* D019 Co<sub>3</sub>Nb, point defect W<sub>Nb</sub>, 1 in 6: PBE lattice parameter along the a axis 5.155 Å, c 4.135 Å, ⟨d<sub>NN</sub>⟩ (dopant site, 12-fold coordination) 2.564 Å, per-atom volume change ΔV/V<sub>0</sub> -0.705 %
* Zr<sub>3</sub>HfN<sub>4</sub> (#187): PBEsol lattice parameter along the a axis 3.154 Å, c 10.85 Å, D<sub>calc</sub> 9.031 g cm⁻³, mean distance to the closest neighbouring atom 2.266 Å, shortest interatomic distance d<sub>min</sub> 2.256 Å
* Bi<sub>2</sub>Sb<sub>2</sub>SeTe<sub>5</sub>, sheet: PBEsol lattice parameter along the a axis 4.249 Å, unit-cell edge length b 7.370 Å, geometric thickness (center to center of the outermost atoms) 7.463 Å
* CuPt-ordered GaInAs<sub>2</sub>, point defect Si<sub>Ga</sub>, 1 in 7: r2SCAN lattice parameter along the a axis 4.174 Å, c 20.47 Å, ⟨d<sub>NN</sub>⟩ (dopant site, 4-fold coordination) 2.440 Å, per-atom volume change ΔV/V<sub>0</sub> 0.503 %
* PbCa<sub>3</sub>F<sub>8</sub> (#65), point defect S<sub>F</sub> (next to 3 Ca, 6 F and 1 Pb), 1 in 16: PBE lattice parameter along the a axis 8.314 Å, unit-cell edge length b 11.60 Å, c 3.979 Å, ⟨d<sub>NN</sub>⟩ (dopant site, 10-fold coordination) 2.910 Å, per-atom volume change ΔV/V<sub>0</sub> 6.619 %
* As<sub>2</sub>Si<sub>3</sub>O<sub>9</sub> (#176): PBE+D3(BJ) lattice parameter along the a axis 6.832 Å, c 9.346 Å
* AlBaSiH (#156), point defect Sn<sub>Al</sub>, under +0.5% of biaxial strain in the (0001) plane (on the ordered crystal's own axes), 1 in 9: PBE lattice parameter along the a axis 4.350 Å, c 5.227 Å, mean separation between the doped site and its nearest neighbour (NN) 1.935 Å, per-atom volume change ΔV/V<sub>0</sub> 0.795 %
* GeSi<sub>2</sub>N<sub>4</sub> (#6): PBE lattice parameter along the a axis 7.790 Å, unit-cell edge length b 2.987 Å, c 7.819 Å, lattice angle β of the conventional cell 119.7 degrees
* Al<sub>2</sub>PAs (#115): PBEsol lattice parameter along the a axis 3.944 Å, c 16.71 Å
* ZrCrO<sub>3</sub> (#62): r2SCAN (remark: not the ground state) lattice parameter along the a axis 5.331 Å, unit-cell edge length b 9.178 Å, c 4.879 Å
* Sn<sub>4</sub>S<sub>7</sub>Se (#8), point defect As<sub>S</sub> (site 3 of 7), 7.14% As: r2SCAN+D3(BJ) lattice parameter along the a axis 24.84 Å, unit-cell edge length b 3.682 Å, c 6.385 Å, ⟨d<sub>NN</sub>⟩ (dopant site, 3-fold coordination) 2.724 Å, per-atom volume change ΔV/V<sub>0</sub> 0.294 %
* B20 cobalt monogermanide, point defect Cu<sub>Co</sub>, 12.5% Cu: PBE lattice parameter along the a axis 4.666 Å, ⟨d<sub>NN</sub>⟩ (dopant site, 13-fold coordination) 2.670 Å, per-atom volume change ΔV/V<sub>0</sub> 1.982 %
* monoclinic Cd3 S1 Se1 Te1 (Cm): PBE lattice parameter along the a axis 14.66 Å, unit-cell edge length b 4.421 Å, c 6.231 Å, D<sub>calc</sub> 5.231 g cm⁻³, mean distance to the closest neighbouring atom 2.642 Å, lattice angle β of the conventional cell 115.1 degrees
* eta2-AlCu (C2/m): r2SCAN lattice parameter along the a axis 11.96 Å, unit-cell edge length b 4.066 Å, c 6.854 Å, lattice angle β of the conventional cell 124.9 degrees
* ZrGeO<sub>4</sub> (zirconium orthogermanate) (#125): r2SCAN lattice parameter along the a axis 5.137 Å, c 4.699 Å
* Pt<sub>2</sub>Mo (#71): PBEsol lattice parameter along the a axis 2.743 Å, unit-cell edge length b 3.935 Å, c 8.261 Å, D<sub>calc</sub> 18.11 g cm⁻³, mean distance to the closest neighbouring atom 2.714 Å, shortest interatomic distance d<sub>min</sub> 2.700 Å; vs experiment: a = 2.748, b = 3.915, c = 8.238 Å (diffraction, on the paper's own axes)
* delafossite CuLaO<sub>2</sub>: r2SCAN lattice parameter along the a axis 3.845 Å, c 16.94 Å, D<sub>calc</sub> 5.383 g cm⁻³, mean distance to the closest neighbouring atom 1.964 Å, shortest interatomic distance d<sub>min</sub> 1.804 Å; vs experiment: a = 3.833, c = 17.092 Å (delafossite)
* InSc<sub>3</sub>N<sub>4</sub> (#13), point defect Pb<sub>In</sub>, 1 in 4: r2SCAN lattice parameter along the a axis 5.599 Å, unit-cell edge length b 6.478 Å, c 5.609 Å, ⟨d<sub>NN</sub>⟩ (dopant site, 6-fold coordination) 2.410 Å, per-atom volume change ΔV/V<sub>0</sub> 1.807 %
* cubic perovskite lanthanum aluminum oxide: PBE lattice parameter along the a axis 3.812 Å, D<sub>calc</sub> 6.409 g cm⁻³, mean distance to the closest neighbouring atom 2.064 Å, average nearest-neighbor distance around La (CN = 12) 2.696 Å; vs experiment: a = 3.792 Å (cubic, cubic cell); LaAlO3 (perovskite, R-3c): density 6.532 g/cm³ (from unit-cell volume)
* TaNbO5 (P2/m), As substituting for O (site 5 of 6), 5% As: r2SCAN lattice parameter along the a axis 5.408 Å, unit-cell edge length b 3.604 Å, c 12.30 Å, ⟨d<sub>NN</sub>⟩ (dopant site, 2-fold coordination) 2.653 Å, per-atom volume change ΔV/V<sub>0</sub> -0.668 %
* PdTiZr<sub>2</sub>Si<sub>4</sub> (#6): r2SCAN lattice parameter along the a axis 5.298 Å, unit-cell edge length b 3.734 Å, c 6.597 Å, lattice angle β of the conventional cell 95.83 degrees
* Zr2SSe3 (Cm): r2SCAN+D3(BJ) lattice parameter along the a axis 13.84 Å, unit-cell edge length b 3.761 Å, c 6.499 Å, D<sub>calc</sub> 5.020 g cm⁻³, mean distance to the closest neighbouring atom 2.624 Å, lattice angle β of the conventional cell 118.0 degrees
* InGaP2 (P3m1): PBEsol lattice parameter along the a axis 3.984 Å, c 6.589 Å, D<sub>calc</sub> 4.519 g cm⁻³, mean distance to the closest neighbouring atom 2.405 Å, shortest interatomic distance d<sub>min</sub> 2.356 Å
* Co<sub>3</sub>Fe<sub>3</sub>Si<sub>2</sub> (#160), point defect As<sub>Si</sub> (next to 5 Co and 3 Fe), 25% As: PBEsol lattice parameter along the a axis 3.937 Å, c 19.35 Å, ⟨d<sub>NN</sub>⟩ (dopant site, 8-fold coordination) 2.434 Å, per-atom volume change ΔV/V<sub>0</sub> 1.661 %